First-principles data

We ran PBEsol on Ru2AgCu3 in Amm2, No. 38 and found that its mean atomic volume is 13 Å^3/atom.
We ran rev-vdW-DF2 on As2S3 (diarsenic trisulfide) in P-1, No. 2 ((001) in-plane biaxial strain of +2%) and found that its harmonic mean of the directional hole effective masses is 1.271 m₀, its E_strained − E_unstrained is 2.790 meV atom⁻¹ and its average in-plane normal stress (+ tensile, − compressive) is 0.940 GPa.
When tetragonal magnesium difluoride ((001) in-plane biaxial strain of -1%) is calculated with r2SCAN (remark: without LO-TO splitting), the highest-frequency Γ mode without LO–TO splitting is 539 cm⁻¹. In the lab, unstrained MgF2 (rutile, P42/mnm) shows a highest zone-centre phonon of 511.2 cm⁻¹ (single crystal, 300 K, Raman spectroscopy).
We ran PBEsol on langasite Ba3Fe3Si2TaO14 (ferromagnetic alignment) and found that its cell length a is 8.548 Å, its unit-cell edge length c is 5.208 Å, its crystal density is 5.243 g/cm³ and its average nearest-neighbor distance is 1.870 Å. In experiments on Ba3Fe3Si2TaO14 (P321), a = 8.523, c = 5.235 Å (295 K, X-ray powder diffraction).
When Mg2CdAuZn4 in Pm is calculated with r2SCAN, the mean density of states in a window of roughly ±0.2 eV centred on EF is 0.366 states/eV per atom.
We ran GW (G₀W₀@PBEsol) on Nb2MoO8 in Cmm2 (+1% biaxial strain in the (001) plane) and found that its theoretical Eg (direct) is 3.020 eV.
We ran LDA on Zr2Ti2IrCu in P4/mmm, No. 123 and found that its mean density of states in a window of roughly ±0.2 eV centred on EF is 0.618 states/eV per atom.
When FePt3Cd2 in P4/mmm, No. 123 is calculated with HSE06, the C13 is 137.9 GPa, the C33 is 228.9 GPa, the C44 is 65.20 GPa, the maximum atom-resolved spin moment is 3.687 Bohr magnetons, the Poisson's ratio (Hill) is 0.346 and the polycrystalline longitudinal sound velocity is 4.006 km s⁻¹.
We ran r2SCAN on LaCuAg3Si2 in Amm2 (-1.5% biaxial strain in the (001) plane) and found that its cell length a is 4.138 Å, its unit cell dimension b is 4.251 Å, its unit-cell edge length c is 14.34 Å, its crystal density is 7.668 g/cm³, its average nearest-neighbor distance is 2.583 Å and its minimum distance from Ag to its nearest neighbors is 2.520 Å.
When Ga3Al5PAs7 in Pm, No. 6 is calculated with PBEsol, the electron band mass is 0.13 m₀.
We ran PBEsol on BaFeCoP2 in F222 and found that its heat of formation is -1.0 eV/atom.
We ran HSE06 on Co4ZnIn3 in P4/mmm, No. 123 (remark: without LO-TO splitting) and found that its highest-frequency Γ mode without LO–TO splitting is 231 cm⁻¹.